tetragonal cadmium mercury selenide Cd₂HgSe₃ in I-4m2, no. 119 | SevenNet-0 (machine-learned potential) (remark: without LO-TO splitting) | highest optical phonon frequency at Γ 169 cm-1
tetragonal ZnF₂ | DFT (PBEsol) (remark: without LO-TO splitting) | highest optical phonon frequency at Γ 506 cm-1; vs measured: highest zone-centre phonon = 522 cm⁻¹ (polarized Raman scattering at room temperature)